B$_{6}$N$_{5}$P [R3], ε$_{biax}$ = -1.2% in the (0001) plane by DFT (PBEsol) -> ε$_{s}$ 7.7
Mg2LaSbO6 [R-3] by DFT (PBEsol) -> ε$_{s}$ 15.5
ZnTe [P63mc] by DFT (PBEsol) (remark: doubtful) -> ε$_{s}$ 11.2; vs measured: ZnTe (cubic, F-43m): static permittivity = 10.4 (300 K)
magnesium orthogermanate (Mg$_{2}$GeO$_{4}$) [Fd-3m], ε$_{biax}$ = +1% in the (110) plane by DFT (PBEsol) -> ε$_{s}$ 8.7
SnZrO$_{3}$ [R3m], under biaxial strain of +1% in the (0001) plane, other dimensions fixed by PBE+D3(BJ)-ATM -> ε$_{s}$ 27.3
Na$_{3}$Cl$_{2}$Br [I4/mmm], ε$_{biax}$ = +1% in the (110) plane by DFT (PBEsol) -> ε$_{s}$ 6.6
OsPAs [Pmn2$_{1}$], P = 6 GPa by DFT (PBE) (remark: doubtful) -> ε$_{s}$ 30.7
carbon dioxide (CO$_{2}$) [C2] by DFT (PBEsol) -> ε$_{s}$ 5.6; vs measured: CO2 (Pa-3): static permittivity = 2.12 (polycrystal, 96% dense, time-domain reflectometry)
barium peroxide (BaO$_{2}$) [Cmcm] by DFT (PBEsol) -> ε$_{s}$ 7.7; vs measured: BaO2 (I4/mmm): static permittivity = 10.7 (298 K, at 2 MHz)
rutile hafnia, under biaxial strain of +2% in the (001) plane, other dimensions fixed by DFT (PBE) -> ε$_{s}$ 35.8; vs measured: unstrained HfO2 (phase not stated): static permittivity = 24
InGa$_{2}$AlO$_{6}$ [R3], ε$_{biax}$ = -2.4% in the (0001) plane by DFT (PBEsol) -> ε$_{s}$ 12.9
ZrGeO4 [I-4m2] by DFT-LDA -> ε$_{s}$ 12.2